Simulation summary

compound & symmetry & case & theory & remark & result & experiment \\
\hline
Bi2GeTe4 & R-3m, No. 166 & - & rev-vdW-DF2 & - & volume 32.5 Å³/atom & volume = 29.61 Å³/atom (diffraction) \\
TaNb5O15 & P1 & - & PBEsol & doubtful & electron effective mass 1.99 m_e & - \\
L12 AuCu3 & Pm-3m, No. 221 & (111)-oriented surface, 6.4 Å thick film & PBEsol & - & surface energy 1.47 J/m2 & - \\
TaSe2 & P63/mmc & sheet, 4 layers & PBE+D3(BJ) & - & mean distance to the nearest neighbour 2.597 Å; height between the outermost atoms 22.44 Å; mean spacing of the layers 6.357 Å & - \\